First-principles data

## manganese telluride (MnTe) (space group No. 225), (110) facet, 3.9 Å thick film
PBEsol results
remark: not the ground state
surface formation energy: 0.50 J m⁻²

## lithium thiogallate (LiGaS2) (space group No. 122)
PBE results
remark: without LO-TO splitting
highest Γ-point phonon frequency: 367 cm^-1

## SrHfSi3O9 (space group P-6c2)
r²SCAN results
formation energy: -3.35 eV per atom

## hcp silver (space group No. 194), (0001) facet, 11.7 Å thick film
PBE+D3(BJ) results
calculated VBM–CBM gap: 0.00 eV
experiment: bulk Ag (phase not stated): band gap = 0 eV (a metal, no gap)

## Ti2PtAu (space group P4/mmm), (110) surface, 6.0 Å film
WC results
remark: doubtful: it includes the strain energy of another functional's geometry
surface formation energy: 2.06 J m⁻²

## BAlAsBi (space group No. 160), (11-20) facet, 5.9 Å thick film
HSE06@PBE results
remark: doubtful: the step to a band edge, which was taken from another method's bands, may not hold here
calculated lowest direct bandgap: 0.489 eV

## bismuth telluride (Bi2Te3) (space group No. 166), 2D sheet, number of layers: 1
PBE results
calculated VBM–CBM gap: 1.06 eV
experiment: Bi2Te3 (R-3m): band gap = 0.1 eV (film, 2 layers, Scanning tunnelling spectroscopy)

## LaIr2As2 (space group Cmme), Sb substituting for As (5-fold site), 1 in 12
PBE results
average DOS within approximately ±0.4 eV of the Fermi level: 0.547 states/eV per atom

## 2H-tungsten disulfide, Sb_S center, biaxial ε∥ = +2.4% on (0001), doping level 1/16
HSE06 results
calculated maximum bandgap in the neighbourhood of the Fermi energy: 0.799 eV
calculated HOMO-LUMO gap: 0.000 eV
experiment: undoped WS2 (P63/mmc): band gap = 1.4 eV (bulk, indirect)

## LaBiAl2O6 (space group I-42m), (100) surface, 5.4 Å film
LDA results
EA: 2.21 eV

## potassium chloride (KCl)
PBE results
atomic volume: 32.5 Å³ per atom
experiment: volume = 31.08 Å³/atom (298 K, diffraction)

## ZnSiPAs (space group No. 9)
HSE06@PBE results
calculated maximum bandgap in the neighbourhood of the Fermi energy: 1.796 eV
calculated HOMO-LUMO gap: 1.796 eV